Computed values

formula  symmetry  system  theory  remark  result  expt.
Sn2Pt2S7Se  P3m1  -  DFT-LDA  -  computed energy band gap 0.35 eV  -
Si4C3Ge  Amm2  +1% uniaxial strain along [001]  DFT-LDA  -  electronic DOS in a window of about ±0.2 eV centered on the Fermi energy 0.099 states/eV per atom  -
CuAu-type NaBi  -  -  PW91  -  elastic stiffness c33 47.69 GPa; elastic stiffness c44 10.81 GPa; Poisson's ratio (Hill) 0.281; polycrystalline longitudinal sound velocity 2.749 km/s; transverse elastic wave velocity in the polycrystal 1.518 km/s; elastic Debye temperature θD 163.6 K  Debye temperature 140 K (tetragonal, calorimetric, low-temperature heat capacity)
InB3N4  Imm2  -  DFT-LDA  doubtful: so small a gap may close between the k-points  computed energy band gap 0.06 eV  -
Mo3TlTe3  P63/m  ε_[0001] = -2.4%, uniaxial  GGA-PBEsol  -  average transverse strain 0.910 %  -
CoPtAl2  P4/mmm  +2% biaxial (001) strain at constant perpendicular cell length  RPBE  -  electronic DOS in a window of about ±0.2 eV centered on the Fermi energy 0.322 states/eV per atom; average electron speed at the Fermi level 6.984 10⁵ m/s; electron spin polarization in an energy window around EF 28.84 %; maximum local spin moment 0.792 Bohr magnetons  -
cotunnite-type barium hydride  -  -  GGA-PBE  -  atomic volume 18.5 Å3/atom  volume 18.54 Å³/atom (diffraction)
Hf2Ag  I4/mmm  +1.5% biaxial strain in the (001) plane  AM05  without LO-TO splitting  ω_max(Γ) 163 cm^-1  -
FeHf2NbO8  Cmm2  -  r²SCAN  -  maximum local spin moment 4.143 Bohr magnetons  -
Cu2SnMoSe6  R3  keeping the Cu2SnMoS6 lattice  GGA-PBE  -  mean nearest-neighbour (NN) spacing 2.415 Å; avg. 1NN shell distance (Se site) 2.400 Å  -
MgGeO3 (magnesium metagermanate)  I4/mcm  at 10 GPa  GGA-PBE  -  relative volume change -4.833 %  -
zinc-blende ZnS  -  +1.5% strain along [111], no Poisson relaxation  GGA-PBEsol  -  softest optical mode frequency at q = 0 (negative if unstable) 270.2 cm^-1; ⟨ε∞⟩ 6.075; direction-averaged n(0) 2.465  unstrained ZnS (sphalerite, F-43m): refractive index 2.35 (at 589 nm); unstrained ZnS (zincblende, F-43m): electronic permittivity 5.07
fluorite calcium fluoride  -  -  GGA-PBEsol  -  atomic volume 13.3 Å3/atom  volume 13.59 Å³/atom (diffraction)
TaMoAs2I2  Cm  ε_[010] = +1%, uniaxial  PBE+D3(BJ)  -  atomic volume 22.5 Å3/atom  -
HfNi3Si2Ge2  Pm  at 3 GPa  DFT-LDA  -  computed energy band gap 0.00 eV  -
Pb2NiWO6 (lead nickel tungstate)  Fm-3m  ε_[001] = +2%, uniaxial  r²SCAN  -  CBM effective mass 2.12 mₑ  -
ordered WSe0.25Te1.75  P3m1  -  rVV10  -  atomic volume 25.9 Å3/atom  -
InB2N2As  P3m1  -  r2SCAN+D3(BJ)  -  ρ_calc 6.181 g/cc; mean nearest-neighbour (NN) spacing 1.816 Å; cell length a 2.691 Å; length of lattice vector c 10.25 Å; avg. 1NN shell distance (As site) 2.171 Å  -
Pb2RuGeO6  I4/m  -  r²SCAN  -  electronic DOS in a window of about ±0.2 eV centered on the Fermi energy 0.341 states/eV per atom; electron spin polarization in an energy window around EF -98.68 %; maximum local spin moment 1.369 Bohr magnetons  -
InAlGa2O6  R3  -  LDA (VWN)  -  computed energy band gap 2.64 eV  -
WRuC  R3m  -  GGA-PBEsol  -  basal-plane resistivity scaling figure of merit (ρ0λ) 8.293 10⁻¹⁶ Ω m²; bulk resistivity × MFP, c direction 22.98 10⁻¹⁶ Ω m²  -
CuGaTe2 (copper gallium telluride)  R-3m  -  GGA-PBE  -  electronic DOS in a window of about ±0.2 eV centered on the Fermi energy 0.628 states/eV per atom; average electron speed at the Fermi level 6.617 10⁵ m/s  -
CaHgAs  P63/mmc  -  GGA-PBEsol  -  atomic volume 23.5 Å3/atom  -
Lu3In2N5  C2/m  -  DFT-LDA  -  CBM effective mass 0.38 mₑ  -
Pb3Mg3Sb2WO14  P321  -  CHGNet 0.3.0 (machine-learned potential)  -  atomic volume 15.7 Å3/atom  -
Y2BiNbO7  Imma  -  GGA-PBE  -  atomic volume 14.1 Å3/atom  -
Hf3CN2  P-3m1  -  MACE-MPA-0 (machine-learned potential)  -  elastic stiffness c44 170.2 GPa; Poisson's ratio (Hill) 0.249; polycrystalline longitudinal sound velocity 6.047 km/s; transverse elastic wave velocity in the polycrystal 3.494 km/s; elastic Debye temperature θD 506.2 K  -
LaInSTe  R3m  -  GGA-PBEsol  -  atomic volume 31.4 Å3/atom  -
Sn2ScTaO6  P4/mmm  -  GGA-PBEsol  -  atomic volume 13.1 Å3/atom  -
ZrTaTe4  P-3m1  ε_[11-20] = +0.75%, uniaxial  rev-vdW-DF2  -  cell length a 3.800 Å; length of lattice vector c 13.45 Å; ρ_calc 7.691 g/cc; mean nearest-neighbour (NN) spacing 2.852 Å; smallest first-neighbour distance of zirconium 2.883 Å; longest center-to-vertex distance in the Zr coordination polyhedron 2.887 Å  -
SnTe2 (tin ditelluride)  -  atomically thin sheet  PBEsol+D3  -  electronic DOS in a window of about ±0.2 eV centered on the Fermi energy 0.484 states/eV per atom  -
RbIn2CrF10  Pmma  -  PBE+U  -  magnetization M 0.00 μ_B/atom  -